First-principles data

In experiments on MgMo2O7 (P21/c), the volume is 15.68 Å³/atom (diffraction). With r2SCAN meta-GGA, we obtain for MgMo2O7 (R-3) a volume of 19.0 Å³/atom.